Computed values

Task: estimate the r2SCAN+D3(BJ) result for a two-dimensional (2D) nanosheet of NbW4S10 in Cm, no. 8 (2 ML).
Answer: mean nearest-neighbour (NN) spacing 2.406 angstrom, distance between the outermost atomic planes 9.223 angstrom and mean interlayer distance 6.085 angstrom

Task: estimate the GAM result for Al3BAs2P2 in Cm, no. 8.
Answer: longitudinal wave speed c_L in a polycrystal 7.067 km/s, polycrystalline transverse sound velocity 4.259 km/s and θ_D from the mean sound velocity 520.6 K

Q: What does mBEEF give for Sb substituting for S (site 1 of 3) in AgCu2PS4 in Pmn21 (1 in 16)?
A: The total spin moment m_s of the cell is 0.998 μB and the largest on-site spin moment is 0.181 μB.

Q: What does HSE06 give for Pt4Ag2Se3S3 in P3m1, no. 156?
A: The mean atomic volume is 20.0 Å³ per atom.

Q: What does r2SCAN give for a neutral O vacancy (site 3 of 4) in ScCu4Ga3O8 in P2/m, no. 10 (32-atom cell, chemical potentials of the pure elements)?
A: The energy of formation is 5.28 eV.

Q: What does HSE06+D3(BJ) give for a two-dimensional (2D) nanosheet of uranyl fluoride in R-3m, no. 166 (2 ML)?
A: The ionisation energy is 10.30 eV.

Q: What does PBEsol give for a Cd-for-Al substitution (11-fold site) in Ni6ZnAl8 in R-3, no. 148 (1-in-16 replacement)?
A: The substitution energy is 1.38 eV.

Q: What does r2SCAN+SOC give for MnP-type tungsten phosphide (010) in Pnma, no. 62 (8.1 Å slab)?
A: The E_vac − E_F is 4.59 eV.

Task: estimate the MACE-MPA-0 (machine-learned potential) result for Zn3PbSe4 in Pm-3m, no. 221.
Answer: mean atomic volume 22.2 Å³ per atom

Task: estimate the r2SCAN result for FeCo4 in I4/m, no. 87.
Answer: mean atomic volume 11.1 Å³ per atom

Q: What does PET-OMat-S (machine-learned potential) give for AgTl3Te2 in P21/c, no. 14?
A: The formation energy per atom is -0.28 eV per atom.
Measurements on AgTl3Te2 (P21/c) find a formation enthalpy of -149 kJ/mol (at 298 K, by electromotive force measurements).

Task: estimate the HSE12s result for HgTl2SnI4 (010) in C2/m, no. 12 (7.0 Å slab).
Answer: ionisation energy 5.66 eV

Task: estimate the r2SCAN result for a neutral Zn-on-Ag antisite in IrAg2Zn5 in C2/m (32-atom cell).
Answer: N(E) within ~0.4 eV of E_F 0.269 states/eV per atom

Task: estimate the LDA result for Ag2SiS3 in Cmc21, no. 36.
Answer: bulk modulus B_0 70 GPa

Task: estimate the r2SCAN result for a Pb-for-Al substitution in CaAuAl in P4/nmm, no. 129 (1-in-8 replacement).
Answer: N(E) within ~0.4 eV of E_F 0.412 states/eV per atom

Q: What does AM05 give for an Ag-for-Mg substitution in magnesium germanium phosphide in I-42d, no. 122 (1-in-10 replacement) (remark: doubtful)?
A: The total spin moment m_s of the cell is 0.339 μB and the largest on-site spin moment is 0.043 μB.